IrSn2 (Fm-3m), +1.6% biaxial strain in the (001) plane, other dimensions held; HSEsol; calculated band gap: 0.00 eV; vs observed: unstrained IrSn2 (Fm-3m): band gap 0 eV (a metal, no gap)
PdSn4 (Ccce), +2% uniaxial strain along [100]; PET-MAD-S 1.6 (machine-learned potential); volume: 24.4 Å³/atom; vs observed: unstrained PdSn4 (Ccce): volume 23.55 Å³/atom (diffraction)
MoGa (I4_1/amd); vdW-DF-C09; density of states within about 0.2 eV of the Fermi level: 0.633 states/eV per atom
W2Mo2Se3Te5 (Cm), at 4 GPa; r2SCAN+rVV10; longest distance from Mo to its first shell of neighbours: 2.703 Å; change in volume: -7.373 %